DFT results

formula	symmetry	case	theory	result	measured
HfReSi	P-62m	-	PBEsol	energy of formation -0.82 eV per atom	-
PbBi2HfO6	Pmm2	-	SevenNet-0 (machine-learned potential)	energy of formation -1.73 eV per atom	-
rock-salt RbCl	Fm-3m, #225	-	PBE	volume 37.6 Å³ per atom	volume 35.63 Å³/atom (diffraction)
Mo3CrN4	C2/m	+1.5% uniaxial strain along [0001], other dimensions held	HSE06	theoretical band gap 0.00 eV	-